Benchmark for Mn2V2O7 (C2/m)

Volume. Calculations give 12.15 Å³/atom with AM05, 12.02 Å³/atom with PBEsol, 11.53 Å³/atom with LDA, 13.33 Å³/atom with PET-OMat-S (machine-learned potential), 13.33 Å³/atom with CHGNet 0.3.0 (machine-learned potential), 13.51 Å³/atom with MACE-MPA-0 (machine-learned potential) and 12.39 Å³/atom with r2SCAN. Experiment gives 12.85 Å³/atom (diffraction).

Density. Calculations give 4.065 g/cm³ with PBEsol and 4.24 g/cm³ with LDA. Measurements give 3.8 g/cm³ (thortveitite type, X-ray) and 3.79 g/cm³ (thortveitite type, pycnometry).

Band gap. Calculations give 0.00 eV with PBE, 0.00 eV with LDA, 0.62 eV with r2SCAN and 0.15 eV with AM05. In the lab it is 1.75 eV (beta, monoclinic thortveitite-like, powder, UV-vis diffuse reflectance).